Computed values

compound	symmetry	case	method	result	lab value
ordered Cd<sub>0.25</sub>Zn<sub>0.75</sub>S	No. 115	As<sub>S</sub> (next to 2 Cd and 2 Zn), 25% As	DFT-HSE06	calculated widest gap near the Fermi level 0.547 eV; calculated gap between filled and empty levels 0.000 eV	Cd0.25Zn0.75S (alloy, P63mc): band gap 3.2 eV (film, optical absorption)
Hg<sub>2</sub>Zn<sub>4</sub>S<sub>5</sub>Se	No. 156	-	DFT-HSE06	calculated widest gap near the Fermi level 1.672 eV; calculated gap between filled and empty levels 1.672 eV	-
Li<sub>2</sub>MgMnF<sub>6</sub>	No. 146	neutral Mn<sub>Mg</sub>, 40-atom cell	DFT-HSE06	calculated widest gap near the Fermi level 5.328 eV; calculated gap between filled and empty levels 5.328 eV; net spin moment of the cell 25 μB; largest spin moment on one atom 4.423 μB	-
MnB<sub>2</sub>GeO<sub>6</sub>	No. 148	neutral V<sub>Mn</sub>, 40-atom cell	DFT-r2SCAN	calculated widest gap near the Fermi level 2.462 eV; calculated gap between filled and empty levels 0.000 eV	-